{"formula": "TiSe2", "sg": "P63mc", "case": "-0.8% biaxial strain in the (0001) plane", "xc": "HSE06+D3(BJ)", "density of states within about 0.2 eV of the Fermi level [states/eV per atom]": 0.154}
{"formula": "Rb2SrCdSb2", "sg": "P-4m2", "xc": "HSEsol", "computed band gap [eV]": 1.05}
{"formula": "Ca2HfSe4", "sg": "P21/m", "xc": "HSE", "mean distance from the Ca site to its first shell of neighbours [Å]": 3.171}
{"formula": "Co3MnRu2", "sg": "C2/m", "xc": "MACE-MPA-0 (machine-learned potential)", "volume [Å³/atom]": 12.2}
{"formula": "N5SiZr4", "sg": "R-3m", "xc": "PET-OMat-S (machine-learned potential)", "elastic constant C44 [GPa]": 156.7, "Poisson's ratio (Hill average)": 0.268, "longitudinal speed of sound in a polycrystal [km/s]": 7.641, "transverse speed of sound in a polycrystal [km/s]": 4.305, "elastic Debye temperature [K]": 634.3}
{"formula": "Ag5Pt3", "sg": "R-3m", "xc": "r2SCAN+rVV10", "remark": "doubtful: it includes the strain energy of another functional's geometry", "energy of formation [eV/atom]": -0.04}
{"formula": "Co3Ni3RuTi", "sg": "Amm2", "xc": "GGA-PBEsol", "net moment [μB/atom]": 0.71}
{"formula": "C24H12Cl4N4O2S8", "sg": "P-1", "xc": "PBEsol+D3(BJ)", "density of states within about 0.4 eV of the Fermi level [states/eV per atom]": 0.079}
{"formula": "Ne", "sg": "Im-3m", "case": "biaxially strained by +2% in the (001) plane", "xc": "rVV10", "computed band gap [eV]": 11.73, "experiment": "unstrained Ne (Fm-3m): optical gap = 17.59 eV (n=1 exciton in vacuum-ultraviolet absorption)"}
{"formula": "Ca2MnO3", "sg": "Immm", "case": "+2.4% uniaxial strain along [010]", "xc": "WC", "net moment [μB/atom]": 0.00}
{"formula": "CuZr", "sg": "Cm", "xc": "r²SCAN", "lattice constant a [Å]": 6.567, "lattice constant b [Å]": 8.233, "lattice constant c [Å]": 5.272, "density [g/cm³]": 7.399, "mean distance to the nearest neighbour [Å]": 2.631, "β of the conventional cell [°]": 102.8, "experiment": "CuZr (amorphous): density = 7.3 g/cm³ (melt-spun metallic glass ribbon)"}
{"formula": "GeMg2S4", "sg": "Fd-3m", "xc": "SevenNet-0 (machine-learned potential)", "volume [Å³/atom]": 20.0}